First-principles data

Calculations on Cu3O12Si4 (space group #204) with SevenNet-l3i5 (machine-learned potential) yield a G_Hill of 139.1 GPa, a Young's modulus (Voigt–Reuss–Hill average) of 345.8 GPa, an elastic stiffness constant C11 of 395.6 GPa, an elastic stiffness constant C12 of 138.0 GPa, an elastic stiffness constant C44 of 146.5 GPa and a Voigt-Reuss-Hill Poisson ratio ν_VRH of 0.243. With SevenNet-0 (machine-learned potential), we obtain for Nb2O5Rb (space group #65) an ω_max(Γ) of the simulation cell of 431.8 cm-1. With GFN1-xTB (tight binding), we obtain for TaW6 (space group #139) a bulk modulus of 303 GPa. Calculations on lanthanum stannate pyrochlore ((001) in-plane biaxial strain of -3%) with GGA-PBEsol yield an electron band mass of 0.36 m0. Calculations on AlN (space group P-6m2) with DFT-LDA yield an electron band mass of 0.22 m0. With r²SCAN, we obtain for Hf3SiGe2O12 (space group P2) (remark: doubtful: it includes the strain energy of another functional's geometry) a formation enthalpy of -2.86 eV per atom. With GGA-PBEsol, we obtain for magnesium dichloride (space group #136) an electron band mass of 0.36 m0. With GGA-PBE, we obtain for Ge2Ir5Si3 (space group #123) (remark: doubtful: it includes the strain energy of another functional's geometry) a formation enthalpy of -0.20 eV per atom. Experiment gives AlP (F-43m) an electronic permittivity of 7.5 (300 K) and a refractive index of 3.1 (sphalerite, 298 K, far infrared, below TO phonon (static)). With GGA-PBE, we obtain for zinc-blende AlP (space group F-43m) an ε∞ (isotropic average) of 8.147, a mean long-wavelength refractive index of 2.854 and a birefringence (ne − no) of 0.000. Calculations on NbW2Ge3Si3 (space group I4mm) with optB88-vdW yield a formation enthalpy of -0.08 eV per atom. Calculations on CoCuNb (space group #74) ((001) in-plane biaxial strain of +0.8%) with DFT-LDA yield a calculated bandgap of 0.00 eV. With PBE+D3(BJ), we obtain for InSbSe2Te (space group #160) (with the lattice vectors of SbGaSe2Te) an average nearest-neighbor distance of 2.814 angstrom and an average distance from the In site to its 6 nearest neighbors of 2.849 angstrom. Calculations on FeNi9Pt2 (space group #123) (-2% uniaxial strain parallel to [001]) with GGA-PBE yield a lattice parameter a of 3.650 angstrom, a length of lattice vector c of 10.62 angstrom, a ρ of 11.44 g/cc, an average nearest-neighbor distance of 2.518 angstrom, a minimum first-shell coordination distance d_min of Ni of 2.475 angstrom and a longest center-to-vertex distance in the Ni coordination polyhedron of 2.594 angstrom. Calculations on HZO (space group #115) (+1% uniaxial strain parallel to [001]) with GGA-PBEsol yield a calculated direct gap Eg,dir of 4.448 eV. With GGA-PBE, we obtain for In3PSb2 (space group I4/mmm) (-0.8% uniaxial strain along [100]) an average volume per atom of 26.5 Å³/atom. Experiment gives Si0.75Ge0.25 (diamond-type random alloy, Fd-3m) a highest zone-centre phonon of 502 cm⁻¹ (film, 300 K, Raman scattering). Calculations on GeSi3 (space group #12) (at a pressure of 1 GPa) with r²SCAN (remark: without LO-TO splitting) yield a highest-frequency Γ mode without LO–TO splitting of 514 cm-1. Calculations on AlGa3P3Sb (space group #156) with MACE-MPA-0 (machine-learned potential) yield a formation enthalpy of -0.32 eV per atom. In the lab, TiO2 (C2/m) shows a = 12.197, b = 3.754, c = 6.535 Å (on the paper's own axes). In the lab, unstrained TiO2 (TiO2(B), monoclinic, C2/m) shows a density of 3.73 g/cm³. Calculations on titania(B) ((001) in-plane biaxial strain of +3%) with GGA-PBEsol yield a lattice parameter a of 12.54 angstrom, a b-axis length of 3.846 angstrom, a length of lattice vector c of 6.421 angstrom, a ρ of 3.592 g/cc, an average nearest-neighbor distance of 1.873 angstrom and a minimum first-shell coordination distance d_min of Ti of 1.767 angstrom. With GGA-PBE, we obtain for GaInP2 (space group #160) ((0001) in-plane biaxial strain of -1%) a strain perpendicular to the (0001) plane of 0.454 %. With GGA-PBE, we obtain for a 2D sheet of Bi3N4 a D(E) averaged from about 0.2 eV below to about 0.2 eV above EF of 0.573 states/eV per atom. Calculations on PdSSe (space group #14) ((001) in-plane biaxial strain of -0.5%) with rev-vdW-DF2 yield a lattice parameter a of 5.726 angstrom, a b-axis length of 7.359 angstrom, a length of lattice vector c of 5.700 angstrom, a ρ of 6.014 g/cc, an average nearest-neighbor distance of 2.299 angstrom and a minimum first-shell coordination distance d_min of Pd of 2.373 angstrom. As measured, unstrained InAs (zincblende, F-43m) has a density of 5.667 g/cm³. With GGA-PBEsol, we obtain for zinc-blende InAs (space group F-43m) (-1.5% biaxial strain in the (001) plane) a ρ of 5.652 g/cc, an average nearest-neighbor distance of 2.626 angstrom, a minimum first-shell coordination distance d_min of As of 2.626 angstrom, a longest center-to-vertex distance in the As coordination polyhedron of 2.626 angstrom and a strain perpendicular to the (001) plane of 1.674 %. Calculations on Ca3Cl2Cu2O4 (space group #139) with DFT-LDA yield a D(E) averaged from about 0.4 eV below to about 0.4 eV above EF of 0.148 states/eV per atom. With GGA-PBEsol, we obtain for FeLa2S6Ti (space group #225) a lattice parameter a of 9.081 angstrom, a ρ of 5.090 g/cc, an average nearest-neighbor distance of 2.417 angstrom, a minimum first-shell coordination distance d_min of La of 3.211 angstrom and a longest center-to-vertex distance in the La coordination polyhedron of 3.211 angstrom. Calculations on yavapaiite-type BaMoO8P2 ((001) in-plane biaxial strain of +0.8%) with GGA-PBEsol (remark: doubtful) yield a D(E) averaged from about 0.4 eV below to about 0.4 eV above EF of 0.240 states/eV per atom and a spin polarization near the Fermi level of 99.04 %. With GGA-PBE, we obtain for S5TaV (space group #6) a magnetization M of 0.03 Bohr magnetons per atom. Calculations on Au2Th (space group #191) (at a pressure of 3 GPa) with SevenNet-0 (machine-learned potential) yield a softest optical mode frequency at q = 0 (negative if unstable) of 43.52 cm-1. With SevenNet-0 (machine-learned potential), we obtain for CdMgO4Zn2 (space group #160) a bulk modulus of 113 GPa. Calculations on B2 GaNi (space group #221) ((110) in-plane biaxial strain of -2%) with GGA-PBEsol yield a ρ of 9.190 g/cc, an average nearest-neighbor distance of 2.438 angstrom, a minimum first-shell coordination distance d_min of Ni of 2.438 angstrom, a longest center-to-vertex distance in the Ni coordination polyhedron of 2.503 angstrom and a strain perpendicular to the (110) plane of 1.873 %. Calculations on RuCo4Si10 (space group I4/mmm) with r²SCAN (remark: doubtful: it includes the strain energy of another functional's geometry) yield a formation enthalpy of -0.38 eV per atom. Calculations on Co2PdPt (space group #47) with WC yield a calculated bandgap of 0.00 eV. With GGA-PBE, we obtain for B2 nickel monoaluminide (space group #221) ((001) in-plane biaxial strain of -0.75%) a D(E) averaged from about 0.2 eV below to about 0.2 eV above EF of 0.415 states/eV per atom and an average electron speed at the Fermi level of 7.297 10⁵ m/s.